Simulation summary

r²SCAN+rVV10 gives the (100) surface of CsHg3Bi (Cmcm) a surface energy σ of 0.46 J/m².

r²SCAN predicts that the (010) surface of Na2MgGeO4 (Pc) has a VBM depth below vacuum of 5.34 eV.

r²SCAN+rVV10 gives Bi2MgTe4 (R-3m) a r2SCAN BTE mean free path Λ50 at 50% thermal conductivity accumulation at 300 K of 17.1 nm and a r2SCAN BTE 4ph share of heat-carrying phonon scattering at T = 300 K of 9.2 %.

HSE06 predicts that Na3BiO4 (P2/c) has a theoretical minimum direct energy gap of 2.73 eV. Experimentally, Na3BiO4 (P2/c) has a band gap of 2.61 eV (monoclinic, powder).

r²SCAN+rVV10 predicts that C-type Pm2O3 has a K0 of 141 GPa.

r²SCANh, of the electrons alone, at long wavelengths gives InVO4 (Cmcm) an optical birefringence of 0.057 and a refractive index n of 1.920.

r²SCAN gives ordered Ga0.5Al0.5Sb (R3m) a λ (r2SCAN, 0.1 holes/atom) of 0.33, a logarithmic average phonon frequency ω_log at 0.1 holes per atom in r2SCAN of 13.6 meV, a r2SCAN superconducting transition temperature from anisotropic theory with 0.1 holes per atom of 0.1 K and a r2SCAN Tc for p-type doping of 0.1 holes per atom of 0.1 K.

r²SCAN predicts that Cu2MgSiTe3S (Cm) has a heat of formation of -0.44 eV per atom.